* Ca2SnPbO6 in P4/mmm, No. 123: TPSS volume per atom 14.3 Å3/atom
* ordered In0.25Ga0.75N in Pm, No. 6, -1% uniaxial strain along [010]: GFN1-xTB (tight binding) volume per atom 13.8 Å3/atom
* SrCaRu2O6 in I-42m, No. 121: optB88-vdW volume per atom 12.0 Å3/atom
* TiNbRu2 in Fm-3m, No. 225, at 10 GPa: DFT (PBE) volume per atom 14.8 Å3/atom
* YInAlN3 in P4mm, No. 99, at 3 GPa: MACE-MPA-0 (machine-learned potential) volume per atom 12.3 Å3/atom
* VTa5C6 in P-3m1, No. 164: DFT (r2SCAN) volume per atom 10.8 Å3/atom
* ordered Cd0.25Zn0.75O in Pm, No. 6: DFT (PBE) volume per atom 13.5 Å3/atom
* Ca2RuNbO6 in P4/mmm, No. 123, at 1.5 GPa: DFT (PBEsol) volume per atom 11.9 Å3/atom
* CsCu2I3 in Cmcm, No. 63, +0.75% biaxial strain in the (010) plane: DFT (r2SCAN) volume per atom 36.6 Å3/atom; vs experiment: unstrained CsCu2I3 (Cmcm): volume = 34.94 Å³/atom (diffraction)
* ordered Ge0.75Si0.25 in C2/m, No. 12: GFN1-xTB (tight binding) volume per atom 23.7 Å3/atom
* Rb6FeO4 in P63mc, No. 186: PBE+U volume per atom 26.0 Å3/atom
* CrFeRh2 in Pmmm, No. 47: DFT (PBEsol) (remark: doubtful) volume per atom 12.6 Å3/atom
* CdAuSb in P4/nmm, No. 129, at 4 GPa: CHGNet 0.3.0 (machine-learned potential) volume per atom 24.7 Å3/atom
* ordered Zr0.5Ti0.5Si in Cmmm, No. 65: DFT (PBE) volume per atom 16.4 Å3/atom
* ordered Mg0.5Zn0.5O in P4/mmm, No. 123, -2.4% uniaxial strain along [110]: DFT (PBEsol) volume per atom 9.5 Å3/atom
* ordered Hf0.25Ti0.75Si in Pm, No. 6, +1% biaxial strain in the (001) plane: SevenNet-0 (machine-learned potential) volume per atom 15.7 Å3/atom
* TaWS4 in P-6m2, No. 187: DFT (LDA) volume per atom 17.7 Å3/atom
* MnNbO4 in Cmmm, No. 65, at 4 GPa: DFT (PBEsol) volume per atom 10.5 Å3/atom
* ordered Sn0.4Si0.6C in Cm, No. 8, +2.4% uniaxial strain along [010]: MACE-MPA-0 (machine-learned potential) volume per atom 12.8 Å3/atom
* ordered Mg0.5Zn0.5S in P-4m2, No. 115: DFT (LDA) volume per atom 20.2 Å3/atom
* LuI2 in Fm-3m: DFT (r2SCAN) volume per atom 34.3 Å3/atom
* LaRu2P2 in I4/mmm, +2.4% biaxial strain in the (110) plane: BLYP volume per atom 19.8 Å3/atom
* Li2FeTe2 in P-4m2, No. 115, +0.5% biaxial strain in the (001) plane: DFT (PBEsol) (remark: not the ground state) volume per atom 24.6 Å3/atom
* PbGe2S3 in Immm, No. 71: DFT (PBEsol) volume per atom 21.3 Å3/atom